CuMn2InS4 (I-42m)
functional: B3LYP
bulk modulus: 57 GPa

AlAg4 (Immm), under an applied pressure of 5 GPa
functional: HSE06
remark: without LO-TO splitting
highest zone-center phonon: 222 cm⁻¹

ordered Ba0.75Ca0.25 (Fm-3m)
functional: r2SCAN+SOC
formation energy: 0.0 eV per atom

BiAgLiAsO6 (R3)
functional: PBEsol
calculated band gap: 0.0 eV

Tl3La3S3TeSe2 (Cm)
functional: WC
electron effective mass: 0.87 electron masses

TaNbRu4Ni2 (I4/mmm)
functional: HISS
calculated band gap: 0.0 eV

Ru2Mo3Cr (R-3m)
functional: r2SCAN
remark: without LO-TO splitting
highest zone-center phonon: 386 cm⁻¹

Hg3Zn5S8 (P3m1)
functional: r2SCAN
remark: without LO-TO splitting
highest zone-center phonon: 339 cm⁻¹

Al2V3Nb3 (I4mm)
functional: HSE06
formation energy: -0.2 eV per atom

CoSi (Pnma), -2.4% biaxial strain in the (001) plane
functional: GFN1-xTB (tight binding)
remark: doubtful: it relaxed to a cell whose proportions differ from the given one's by over 8%; without LO-TO splitting
highest zone-center phonon: 436 cm⁻¹
experiment: unstrained CoSi (P213): highest zone-centre phonon = 420 cm⁻¹ (single crystal, infrared reflectivity)

NiAu2In4 (R-3m)
functional: AM05
remark: doubtful: it includes the strain energy of another functional's geometry
formation energy: -0.2 eV per atom

2H delafossite AlCuO2, (10-10) plane strained biaxially by -0.8%
functional: rigid-ion Morse (force field)
energy relative to the unstrained cell: 2.182 meV/atom
mean in-plane stress, positive in tension: -4.569 GPa

Ti2ZrHfSi4 (Pm)
functional: r2SCAN+SOC
volume: 16 Å³ per atom

ZrWIr6 (P-6m2)
functional: PET-OMat-S (machine-learned potential)
remark: without LO-TO splitting
highest zone-center phonon: 231 cm⁻¹

VMnGa (I4mm), +1.5% uniaxial strain along [001], other dimensions held
functional: r2SCAN
mean distance to the nearest neighbour: 2.465 Å
shortest distance from Ga to its first shell of neighbours: 2.595 Å
longest distance from Ga to its first shell of neighbours: 2.967 Å

Al7P4As3 (R3m)
functional: LDA
electron effective mass: 0.32 electron masses

La2Cr2O3S2 (I4/mmm)
functional: PBEsol
remark: not the ground state
density of states within about 0.2 eV of the Fermi level: 0.498 states/eV per atom
spin polarisation near the Fermi level: 12.33 %

CoNi2Cs2S4 (Fmmm)
functional: r2SCAN
electron effective mass: 1.19 electron masses

TaLaAs2 (R-3m)
functional: optB88-vdW
formation energy: -0.9 eV per atom

Y4GeO8 (C2/m)
functional: r2SCAN
volume: 14 Å³ per atom

chalcopyrite AlCuS2, (110) plane strained biaxially by +3%
functional: PBEsol
volume: 19 Å³ per atom
experiment: unstrained AlCuS2 (I-42d): volume = 18.38 Å³/atom (diffraction)

In2Se5S (P1), +1% uniaxial strain along [001]
functional: r2SCAN+D3(BJ)
calculated smallest direct gap: 0.935 eV

GaMo2TiC2 (P6_3/mmc)
functional: r2SCAN
resistivity from phonons at 300 K (in the basal plane): 42.19 μΩ cm
resistivity from phonons at 300 K (along c): 131.3 μΩ cm
electron-phonon coupling constant λ: 0.536
electrons' mean free path at 300 K: 3.300 nm

In2Ir2Sr (I4/mmm)
functional: BEEF-vdW
elastic constant C33: 145.2 GPa
elastic constant C44: 29.16 GPa
Poisson's ratio (Hill average): 0.355
longitudinal speed of sound in a polycrystal: 3.556 km/s
transverse speed of sound in a polycrystal: 1.687 km/s
elastic Debye temperature: 197.4 K

Sn2CaSr3O8 (Pm)
functional: r2SCAN+D3(BJ)-ATM
formation energy: -2.7 eV per atom

WNi3Mg2 (P4/mmm)
functional: HSE06
formation energy: 0.0 eV per atom

1T-VSe2 (P-3m1), +1% [0001] uniaxial strain
functional: rVV10
remark: without LO-TO splitting
highest zone-center phonon: 310 cm⁻¹

InAgPt2 (P4/mmm)
functional: HSE06
lowest optical phonon at the zone centre (negative if imaginary): 92.72 cm⁻¹

Hg2CdS3 (P1)
functional: rVV10
volume: 24 Å³ per atom

MgBa2 (I4/mmm), lattice parameters set to Ba2Al values
functional: LDA
remark: doubtful: it relaxed to a cell whose proportions differ from the given one's by over 8%; without LO-TO splitting
highest zone-center phonon: 191 cm⁻¹

HfBaAs2O8 (P-3)
functional: r2SCAN
remark: doubtful
hole mass (harmonic mean over directions): 2.126 m_e

SnCu5 (C2)
functional: AM05
density of states within about 0.2 eV of the Fermi level: 0.285 states/eV per atom